At the DFT (PBEsol) level, Co2InSb (space group P21) shows a lattice parameter along the a axis of 4.936 Å, a lattice parameter b of 4.923 Å, a lattice parameter c of 4.982 Å, a ρ of 9.737 g/cm^3, a mean nearest-neighbour distance of 2.524 Å and a β (conventional cell) of 93.22 deg.
According to GLLB-SC, a two-dimensional (2D) nanosheet of As2Se3 (diarsenic triselenide) (space group C2/m) (3-layer stack) has a calculated band gap Eg of 1.23 eV. Measurements on bulk As2Se3 (P21/c) find a band gap of 1.99 eV (single crystal, 10 K, electroabsorption).
At the HSE06@PBE level, YAl3N4 (space group Cm) shows a calculated band gap Eg of 3.59 eV.
According to DFT (PBEsol), orthorhombic palladium monogermanide has a ρ of 9.399 g/cm^3, a mean nearest-neighbour distance of 2.487 Å, a lattice parameter along the a axis of 5.765 Å, a lattice parameter b of 3.528 Å, a lattice parameter c of 6.221 Å and an average distance from Pd to its 10 nearest neighbors of 2.723 Å. As measured, it has a = 5.782, b = 3.481, c = 6.259 Å (diffraction, on the paper's own axes).
According to PET-OMat-S (machine-learned potential), the (110) facet of MnNiO2 (space group P4/mmm) (8.7 Å thick) (remark: not the ground state) has a surface energy per unit area of 0.61 J/m^2.
At the DFT (PBE) level, ZrRuNiSi2 (space group I-4m2) shows a formation energy from the elements of -0.79 eV atom⁻¹.
At the PET-MAD-S 1.6 (machine-learned potential) level, β-tin difluoride (space group P212121) shows a formation energy from the elements of -2.41 eV atom⁻¹. Experiment gives SnF2 (C2/c) a formation enthalpy of -648.5 kJ/mol (298.15 K).
According to PBE+D3(BJ), lead replacing bismuth in BiSbSTe2 (space group R3m) (Pb doping level: 25%) has a lattice parameter along the a axis of 4.182 Å, a lattice parameter c of 29.10 Å, an average of the 3 shortest interatomic distances from the doping site of 2.851 Å and a ΔV/V (per-atom volumes) of -0.482 %.
According to DFT (PBE), fluorine replacing oxygen in Ag4OS (space group P-43m) (sublattice concentration 1/4) has a calculated largest gap near EF of 0.284 eV and a calculated energy gap between occupied and unoccupied states of 0.000 eV.
At the AM05 level, corundum-type In2O3 (space group R-3c) shows a calculated band gap Eg of 1.06 eV. Measurements on it find a band gap of 3.0 eV (corundum type, approximate).
At the DFT (PBE) level, ordered Hf0.75Zr0.25N (space group Cmmm) shows a lattice parameter along the a axis of 6.438 Å, a lattice parameter b of 9.103 Å and a lattice parameter c of 3.216 Å.
According to optB88-vdW, a two-dimensional (2D) nanosheet of ordered In0.5Ga0.5Se (space group R3m) (4-layer stack) has a CBM effective mass of 0.15 m_e.
At the GFN1-xTB (tight binding) level, B2PN (space group Cm) shows a B0 of 231 GPa.
At the DFT-LDA level, Sn3Si5 (space group Pm) shows a mean atomic volume of 24.3 Å3/atom.
According to r2SCAN meta-GGA, the (010) facet of MgZn2O3 (space group Imm2) (9.7 Å thick) has a surface energy per unit area of 1.18 J/m^2.
At the r2SCAN meta-GGA level, the (100) facet of KCu3S2 (space group C2/m) (6.6 Å thick) shows a WF of 3.27 eV.
According to DFT (PBEsol), InN (space group F-43m) (remark: doubtful) has a Voigt–Reuss–Hill shear modulus of 49.24 GPa, a VRH-averaged elastic modulus E of 132.0 GPa, an elastic stiffness c11 of 171.4 GPa, an elastic stiffness c12 of 120.5 GPa, an elastic stiffness c44 of 76.43 GPa and a Poisson's ratio (Voigt–Reuss–Hill average) of 0.340.
According to DFT (PBEsol), a thin (110)-oriented layer of Al (aluminium) (roughly 7 angstroms thick) has a WF of 4.02 eV.
According to DFT (PBEsol), tellurium replacing iodine (next to 3 Ni) in a sheet of FeNiI4 (Te doping level: 6.25%) has a total magnetic moment per cell of 21 μ_B and a maximum local spin moment of 3.243 μ_B.
According to DFT (PBE), ordered LaZn0.5Hg0.5 (space group Fm-3m) has a mean atomic volume of 28.5 Å3/atom.
At the DFT (PBE) level, the (001) surface of BaSi (space group Cmcm) (10.2 Å film) shows a WF of 2.48 eV.
At the HSE06 hybrid DFT level, a sheet of TaNbSeSTe2 (remark: doubtful: the step to a band edge, which was taken from another method's bands, may not hold here) shows a calculated band gap Eg of 0.00 eV.
According to RPBE, ordered ZnS0.5Se0.5 (space group R3m) has a calculated lowest direct band-gap energy E_dir of 1.714 eV.
According to revPBE, the (110) facet of MoB4 (molybdenum tetraboride) (space group Immm) (12.6 Å thick) has a density of states within about 0.2 eV of the Fermi energy of 0.206 states/eV per atom.
At the DFT (PBE) level, the (110) facet of K6Cl5Br (space group P2/m) (11.8 Å thick) shows a mean nearest-neighbour distance of 3.020 Å, a distance between the top and bottom atomic planes of the slab of 10.26 Å and a shortest interatomic contact of 2.929 Å.
At the MACE-MPA-0 (machine-learned potential) level, In3Ga3P2As4 (space group C222) shows a Voigt–Reuss–Hill shear modulus of 27.29 GPa, a VRH-averaged elastic modulus E of 71.19 GPa, a Poisson's ratio (Voigt–Reuss–Hill average) of 0.304, an empirically estimated Vickers hardness of 4.121 GPa, a polycrystalline longitudinal sound velocity of 4.436 km/s and a transverse sound velocity vt of the polycrystalline aggregate of 2.353 km/s.
At the PBE+D3(BJ) level, a neutral S vacancy (next to 3 Sn) in TiSnS4 (space group P-3m1) (24-atom cell) shows a calculated largest gap near EF of 0.301 eV and a calculated energy gap between occupied and unoccupied states of 0.301 eV.
At the DFT (PBEsol) level, the (010) facet of ordered NiP0.5As0.5 (space group C2/m) (8.7 Å thick) shows a surface energy per unit area of 1.16 J/m^2.
According to r2SCAN meta-GGA, PtTe (space group R-3m) (remark: doubtful: it includes the strain energy of another functional's geometry) has a formation energy from the elements of -0.40 eV atom⁻¹.
At the DFT (PBEsol) level, the (010) surface of ZrPtSi2 (space group Pmc21) (6.9 Å film) shows a mean nearest-neighbour distance of 2.506 Å, a distance between the top and bottom atomic planes of the slab of 5.886 Å and a shortest interatomic contact of 2.467 Å.
At the PBE+D3 level, a neutral arsenic-on-antimony antisite defect in Rb2Ca2AsSb (space group P4mm) ((001) biaxial strain ε = +1.5%, 24-atom cell, relative to the pure elements) (remark: doubtful: it includes the strain energy of another functional's geometry) shows a defect formation enthalpy ΔHf of -0.34 eV.
According to WC, the (010) surface of Ta2Nb3N5 (space group Amm2) (14.8 Å film) has a WF of 4.21 eV.